Calculated properties

Compound, Space group, System, Method, Remark, Result, measured
CuAl2AsSe2, "I-4m2, No. 119", -, mBJ, -, direction-averaged hole mass m_h (harmonic mean) 0.631 m_0, -
CaBiO3, "R3, No. 146", -, HSE06 hybrid DFT, -, computed E_g 3.08 eV, -
Ga3B2As5, "I-4m2, No. 119", -, BLYP, -, computed min. direct gap 0.326 eV, -
Ta4GaInC2, "P-6m2, No. 187", -, WC, -, density of states within about 0.2 eV of the Fermi energy 0.408 states/eV per atom, -
Ga4B3P7, "R3m, No. 160", in the Ga4B3As7 lattice, HSE06 hybrid DFT, -, computed min. direct gap 1.470 eV, -
Sc2SeS2, "Pm, No. 6", -, DFT (PBEsol), doubtful, "mean electronic dielectric constant ε_∞ 8.367; n_avg (long-wavelength limit, mean over directions) 2.893", -
BaZn, "P4/mmm, No. 123", in the BaMg lattice, BLYP, -, "density of states within about 0.2 eV of the Fermi energy 0.698 states/eV per atom; mean magnitude of the group velocity on the Fermi surface 5.905 10⁵ m/s; Drude ħω_p (rms average over x, y and z) 4.000 eV; ab-plane unscreened plasma frequency 4.011 eV; Drude plasma frequency for light polarized along c 3.978 eV; mean ρ_0 × λ over crystal directions 20.13 10⁻¹⁶ Ω m²", -
AlBN2, "Pmc2_1, No. 26", -, DFT (PBEsol), without LO-TO splitting, ω_max(Γ) 1007 cm^-1, -
Cu2CrS4, "I-42m, No. 121", -, rVV10, -, volume 19.9 Å³/atom, -
AlB2-type VB2, P6/mmm, -, r2SCAN meta-GGA, -, volume 7.8 Å³/atom, volume 7.82 Å³/atom (diffraction)
WRe2S5Te, "P3m1, No. 156", -, rVV10, -, volume 19.5 Å³/atom, -
Pd3NiSi2, "P-4m2, No. 115", -, DFT (PBEsol), -, ab-plane unscreened plasma frequency 6.629 eV; Drude plasma frequency for light polarized along c 5.304 eV; mean ρ_0 × λ over crystal directions 9.390 10⁻¹⁶ Ω m²; resistivity–mean free path product in the basal plane 7.895 10⁻¹⁶ Ω m²; ρ × λ parallel to the c axis 15.11 10⁻¹⁶ Ω m², -
MgGaAl, "Imma, No. 74", -, DFT (PBEsol), -, volume 18.3 Å³/atom, -
NbO, Pm-3m, -, MS2, -, density of states within about 0.2 eV of the Fermi energy 0.355 states/eV per atom, -
CsRbBi2S4, "C2, No. 5", "+3.6% shear, axes [100] and [010]", HSE06 hybrid DFT, -, lowest Γ-point phonon frequency excluding acoustic modes (imaginary reported as negative) 35.19 cm^-1, -
MgCuP, "P4/nmm, No. 129", -, DFT (PBEsol), -, polycrystalline shear modulus in the Voigt-Reuss-Hill approximation 47.57 GPa; VRH-averaged elastic modulus E 123.3 GPa; C11 183.7 GPa; C12 31.95 GPa; C13 75.86 GPa; C33 173.8 GPa, -